Calculated properties

PBE+D3(BJ) predicts that monoclinic ordered AlSe0.875S0.125 (#8) has a unit-cell parameter a of 33.06 Å, a lattice parameter b of 3.708 Å and a c-axis length of 6.422 Å. DFT (PBEsol) gives WMo3 (P4/mmm) a unit-cell parameter a of 3.136 Å, a c-axis length of 6.279 Å, a crystal density of 12.68 g/cm3, a mean nearest-neighbour distance of 2.716 Å and a minimum atomic pair distance r_min of 2.714 Å. DFT (r2SCAN) gives Ga substituting for Si in MnP-type NiSi (Pnma) (1 in 16) (remark: doubtful: the k-mesh, or the interpolation on it, may be too coarse) a unit-cell parameter a of 5.154 Å, a lattice parameter b of 3.310 Å and a c-axis length of 5.617 Å. DFT (PBEsol) gives P replacing O in columbite TiO2 (1 out of 16) a unit-cell parameter a of 4.576 Å, a lattice parameter b of 5.854 Å, a c-axis length of 4.990 Å, a doped-site bond distance d_avg, averaged over the 3 nearest neighbours of 2.212 Å and a ΔV_atom/V_atom of 8.754 %. DFT (PBEsol) gives a (110) film of Al (roughly 7 angstroms thick) a unit-cell parameter a of 2.838 Å, a lattice parameter b of 4.014 Å, a mean nearest-neighbour distance of 2.772 Å and a thickness between the outermost atoms of 5.515 Å. DFT (PBEsol) gives orthorhombic NiPtFe2 (#47) a unit-cell parameter a of 2.613 Å, a lattice parameter b of 3.614 Å, a c-axis length of 5.151 Å, a crystal density of 12.48 g/cm3, a mean nearest-neighbour distance of 2.481 Å and a minimum atomic pair distance r_min of 2.407 Å. DFT (PBEsol) predicts that YCrO3 (Pnma) (remark: not the ground state) has a unit-cell parameter a of 5.525 Å, a lattice parameter b of 7.491 Å, a c-axis length of 5.196 Å, a crystal density of 5.834 g/cm3, a mean nearest-neighbour distance of 2.023 Å and a minimum atomic pair distance r_min of 1.966 Å. Experimentally, it has a = 5.519, b = 7.521, c = 5.232 Å (orthorhombic perovskite, 12 K, Pnma setting, neutron powder diffraction, on the paper's own axes) and a density of 5780 kg/m³. DFT (PBEsol) predicts that trigonal PdCo2 (#164) (biaxially strained by -1% in the (0001) plane ({111} in cubic notation)) has a unit-cell parameter a of 2.562 Å and a c-axis length of 6.245 Å. PBE+D3(BJ) predicts that Cl replacing Te (next to 3 Ga) in trigonal ordered In0.25Ga0.75Te0.5Se0.5 (#156) (1 out of 8) has a unit-cell parameter a of 3.988 Å, a c-axis length of 16.34 Å, a doped-site bond distance d_avg, averaged over the 3 nearest neighbours of 2.598 Å and a ΔV_atom/V_atom of -0.071 %. DFT (PBE) predicts that monoclinic Ge6Si17P (#8) has a unit-cell parameter a of 13.57 Å, a lattice parameter b of 7.840 Å and a c-axis length of 11.69 Å. DFT (PBEsol) predicts that In substituting for Cd in CdAl2S4 (I41/amd) (1 in 4) has a unit-cell parameter a of 7.289 Å, a c-axis length of 10.23 Å, a doped-site bond distance d_avg, averaged over the 4 nearest neighbours of 2.512 Å and a ΔV_atom/V_atom of 0.818 %. DFT (PBE) gives Cu (Fm-3m) a unit-cell parameter a of 3.637 Å, a crystal density of 8.775 g/cm3, a mean nearest-neighbour distance of 2.572 Å and an average nearest-neighbor distance around Cu (CN = 12) of 2.572 Å. Experiment gives it a = 3.61 Å (cubic) and a density of 8960 kg/m³, or 8.96 g/cm³ (at STP). DFT (PBE) predicts that Sn substituting for Ga in InGaN2 (P3m1) (1 in 9) has a unit-cell parameter a of 3.423 Å, a c-axis length of 5.602 Å, a doped-site bond distance d_avg, averaged over the 4 nearest neighbours of 2.138 Å and a ΔV_atom/V_atom of 2.202 %. DFT (PBEsol) gives monoclinic ordered Zr0.5Ti0.5Si (#11) a unit-cell parameter a of 5.141 Å, a lattice parameter b of 3.696 Å, a c-axis length of 6.736 Å, a crystal density of 5.068 g/cm3, a mean nearest-neighbour distance of 2.530 Å and a cell angle beta (conventional cell) of 91.27 degrees. DFT (PBEsol) gives Cu substituting for Zn (site 1 of 5) in HgZn5S3Se3 (P3m1) (1 in 15) a unit-cell parameter a of 3.928 Å, a c-axis length of 19.45 Å, a doped-site bond distance d_avg, averaged over the 4 nearest neighbours of 2.370 Å and a ΔV_atom/V_atom of -0.743 %. DFT (PBEsol) predicts that monoclinic Ge5C3 (#8) has a unit-cell parameter a of 10.92 Å, a lattice parameter b of 3.364 Å, a c-axis length of 6.320 Å and a cell angle beta (conventional cell) of 97.38 degrees.